Simulation summary

PBE+D3 run on hexagonal Laves phase CaMg2 finished: E_f = -0.12 eV/atom [measured: formation enthalpy -39.4 kJ/mol (Laves phase, 298 K, acid solution calorimetry)]
HSE06, corrected for spin-orbit coupling run on Cd2O12S3Tl2 (P213) finished: E_f = -1.38 eV/atom
r²SCAN-L run on α-ClCs (Pm-3m) finished: E_f = -2.18 eV/atom [measured: formation enthalpy -443 kJ/mol (ClCs type)]
RPBE run on Cs5P5Se12 (P-4) finished: E_f = -0.60 eV/atom
HSEsol run on B6Pr (Pm-3m) finished: E_f = -0.53 eV/atom
PET-OMATPES (a learned potential that was trained on r²SCAN), at its own relaxed structure and not DFT's run on GaPd2 (Pnma) finished: E_f = -0.66 eV/atom [measured: formation enthalpy -193.2 kJ/mol (powder, direct synthesis calorimetry)]
PET-OMATPES (a learned potential that was trained on r²SCAN), at its own relaxed structure and not DFT's run on CaO finished: E_f = -3.20 eV/atom [measured: formation enthalpy -635.1 kJ/mol (cubic, 298 K)]
MS2 run on rutile-type F2Ni finished: E_f = -2.02 eV/atom [measured: formation enthalpy -667 kJ/mol (298 K)]
B3LYP run on IrSn2 (Fm-3m) finished: E_f = -0.26 eV/atom
PET-OMATPES (a learned potential that was trained on r²SCAN), at its own relaxed structure and not DFT's run on CdCl2-type Cl2Ni finished: E_f = -1.06 eV/atom [measured: formation enthalpy -75.5 kcal/mol (298 K)]
GGA-PBE run on EuLiPSe4 (Ama2) finished: E_f = -0.91 eV/atom
LAK run on orthorhombic LaInO3 (Pnma) finished: E_f = -2.85 eV/atom
vdW-DF-cx run on S3Ti (P21/m) finished: E_f = -1.10 eV/atom
HSE run on Cu2MgS4Si (Pmn21) finished: E_f = -0.86 eV/atom
HSEsol run on Li2O (Fm-3m) finished: E_f = -1.93 eV/atom [measured: formation enthalpy -142.4 kcal/mol (fluorite type, 298 K)]
DFT-LDA run on m-O2Zr finished: E_f = -3.82 eV/atom [measured: formation enthalpy -1097.5 kJ/mol (baddeleyite, 298.15 K)]